Computed values

[PBEsol] PbLi₂GeTe₄ in I4̄2m: calculated direct band gap = 0.25 eV
[G0W0@r²SCAN] TlTc2O8 in P-1: calculated G₀W₀ quasiparticle band gap = 3.83 eV
[r²SCAN] In₂Sc₄O in I4/mmm: shear elastic modulus = 44 GPa, Young's modulus = 111 GPa
[PBEsol ΔSCF, scaled to measurement] Y₂O₆S in C2/c: predicted lowest Ce³⁺ 4f → 5d excitation energy = 3.83 eV
[r²SCAN] Ga₅Hg₄KSe₆S₆ in P1, (101̄) facet: surface formation energy = 0.35 J/m2
[r²SCAN] Ti2TaCN2 in Pmmn: heat of formation = -1.48 eV/atom
[r²SCAN] hexagonal CdLiBO₃: mass density = 4.56 g/cm^3, energy relative to competing phases = -25 meV atom⁻¹, cohesive energy = 5.02 eV/atom; vs experiment: density 4.5 g/cm³ (hexagonal, single crystal)
[r²SCAN] CuRa₄AsS₃ in P6₃/mmc: mass density = 6.37 g/cm^3, energy relative to competing phases = 17 meV atom⁻¹, cohesive energy = 4.14 eV/atom
[r²SCAN] CsCl-type BeNi: shear elastic modulus = 71 GPa, Young's modulus = 190 GPa; vs experiment: Young's modulus 186 GPa (B2)
[HSEsol] Hf₂N₂Te in Immm: calculated VBM–CBM gap = 1.26 eV
[r²SCAN] Al₃In₂La₃O₁₂ in Ia3̄d: heat of formation = -3.14 eV/atom
[r²SCAN] Be₈OsV₃ in P3m1: cell volume per atom = 9.5 Å³/atom